DFT results

Sr2NbTiO6 (#123); rSCAN; density of states N(E) averaged over approximately EF ± 0.2 eV: 0.198 states/eV per atom
beta-CoGa; RPBE; calculated VBM–CBM gap: 0.00 eV
FePtPdNi (#10); DFT (PBEsol); d_min(Ni–first shell): 2.625 Å; maximum first-shell bond length around nickel: 2.687 Å
CdIn2SiO6 (#123); DFT (PBE) (remark: doubtful); lattice parameter a: 3.944 Å; d_min(O–first shell): 1.666 Å; maximum first-shell bond length around oxygen: 1.972 Å
Ca6V3FeO12 (#155); PBE+U; atomic volume: 12.2 Å³ per atom
WMo3Se8 (#187), +4.5% shear strain between [0001] and [11-20]; PBE0; calculated lowest direct band-gap energy E_dir: 2.567 eV
MnCoNi6 (#123), +0.8% biaxial strain in the (001) plane; optB88-vdW; net magnetic moment μ: 1.10 μB per atom
Pb4SSeTe2 (Pmm2), +0.8% biaxial strain in the (001) plane; DFT (PBE); maximum first-shell bond length around sulfur: 3.226 Å; out-of-plane strain ε⊥ for the (001) orientation: -0.577 %
WZ InP; DFT-LDA; atomic volume: 24.8 Å³ per atom; vs experimental value: InP (F-43m): volume = 25.41 Å³/atom (diffraction)
CdZn2S2Se (P3m1); DFT (PBEsol); electron effective mass m*: 0.11 m_0
La2ScAlO6 (#87); DFT (PBEsol); lattice parameter a: 5.494 Å; unit-cell edge length c: 7.852 Å; volumetric mass density: 6.246 g/cm3; average nearest-neighbor distance: 2.030 Å
Cu (#225), +1% biaxial strain in the (001) plane; GFN1-xTB (tight binding); atomic volume: 14.0 Å³ per atom; vs experimental value: unstrained Cu (Fm-3m): volume = 11.81 Å³/atom (diffraction)